DFT results

VBiS$_4$ (space group P2/m), +3% biaxial strain parallel to (100), zero out-of-plane strain / LDA / total magnetic moment per atom: 0.02 μB/atom
AgCo (space group P$\bar{6}$m2), -3% uniaxial strain parallel to [11$\bar{2}$0] / PW91 / total magnetic moment per atom: 0.86 μB/atom
K2ReI6 (space group Fm-3m) / PBE0@PBE / total magnetic moment per atom: 0.33 μB/atom
Al$_2$NiCo (space group Cmcm), +2% isotropic strain within the (001) plane / PBEsol / total magnetic moment per atom: 0.00 μB/atom
NiPt (space group R$\bar{3}$m) / SCAN / total magnetic moment per atom: 0.58 μB/atom [lab value: NiPt (disordered, Fm-3m): saturation moment per atom 0.25 μB (disordered, vibrating sample magnetometer)]
ordered Hf$_{0.5}$Ti$_{0.5}$TaO$_4$ (space group C222) / vdW-DF-cx / total magnetic moment per atom: 0.10 μB/atom
Zn$_3$NiKF$_9$ (space group P$\bar{6}$c2) / PBE+U / total magnetic moment per atom: 0.14 μB/atom
ordered MnSe$_{0.5}$Te$_{0.5}$ (space group P$\bar{6}$m2), -1.6% isotropic strain within the (0001) plane / r²SCAN / total magnetic moment per atom: 0.00 μB/atom
EuSe (space group Fm$\bar{3}$m) / PBE / total magnetic moment per atom: 3.50 μB/atom [lab value: saturation moment per atom 3.35 μB (NaCl type, 0 K, ferromagnetic state in applied field)]
TiFeLiO$_4$ (space group C2) / PBEsol+U / total magnetic moment per atom: 0.00 μB/atom [lab value: TiFeLiO4 (spinel, Fd-3m): saturation moment per atom 0.011 μB (not the sample quenched from 1000 C)]
FeNa$_2$RbF$_5$ (space group P4/mbm) / PBE+U / total magnetic moment per atom: 0.44 μB/atom
MnTlBO$_3$ (space group P6$_3$/mmc) / r²SCAN / total magnetic moment per atom: 0.00 μB/atom
Ni$_5$Pt$_2$Fe$_3$ (space group C2/m), +4.5% biaxial strain parallel to (001), zero out-of-plane strain / PBE / total magnetic moment per atom: 1.26 μB/atom
Ni$_2$PtFe (space group R$\bar{3}$m) / WC / total magnetic moment per atom: 1.05 μB/atom
Ti4MgZnS8 (space group F-43m), on the lattice of Sc4MgZnS8 / PBEsol (remark: doubtful) / total magnetic moment per atom: 0.20 μB/atom
cubic ZrFeF$_6$, at the lattice parameters of MnZrF$_6$ / MS2 / total magnetic moment per atom: 0.50 μB/atom
tetrataenite (NiFe) / LDA / total magnetic moment per atom: 1.50 μB/atom [lab value: NiFe (alloy, Fm-3m): saturation moment per atom 1.64 μB (magnetic induction)]
CoMo (space group P4/mmm) / RPBE / total magnetic moment per atom: 0.69 μB/atom
L12 FeNi$_3$ (space group Pm$\bar{3}$m) / LDA / total magnetic moment per atom: 1.15 μB/atom [lab value: saturation moment per atom 1.2 μB (Cu3Au type, ordered, approximate)]
ReSn2Ti2Se10, sheet / revPBE / total magnetic moment per atom: 0.00 μB/atom
Rh$_2$FeCuF$_{12}$ (space group P$\bar{1}$) / PBE / total magnetic moment per atom: 0.44 μB/atom
NbCrPbBaO$_6$ (space group F$\bar{4}$3m) / r²SCAN / total magnetic moment per atom: 0.30 μB/atom
Ni$_3$Pt$_2$Fe$_5$ (space group P4/mmm) / PBEsol / total magnetic moment per atom: 1.60 μB/atom
PtVHfSe$_6$ (space group P3m1), +1% isotropic strain within the (11$\bar{2}$0) plane / PBE+D3(BJ) / total magnetic moment per atom: 0.13 μB/atom